DFT results

formula, space group, case, theory, remark, result, observed
MoReS3Se, P3m1, -, DFT (LDA), doubtful: it includes the strain energy of another functional's geometry, ΔEf -0.70 eV per atom, -
tetragonal perovskite PbTiO3, -, +1.6% biaxial strain in the (001) plane, GW (G₀W₀@LDA), -, calculated smallest direct gap 3.356 eV, -
antifluorite Mg2Sn, -, -, PET-OMat-S (machine-learned potential), -, Hill shear modulus 18.48 GPa; modulus of elasticity (Hill average) 47.64 GPa; second-order elastic constant C11 59.71 GPa; second-order elastic constant C12 26.61 GPa; second-order elastic constant C44 19.89 GPa; ν (Hill average) 0.289, "shear modulus = 34.2 GPa (single crystal, isotropic average of measured single-crystal elastic constants), C11 = 82 GPa, C12 = 20.8 GPa (300 K), C44 = 36.6 GPa"
LuNbTe2, P-3m1, -, DFT-PBEsol, -, D(E) averaged from about 0.2 eV below to about 0.2 eV above EF 0.460 states/eV per atom; Fermi velocity averaged over the Fermi surface 3.061 10⁵ m/s, -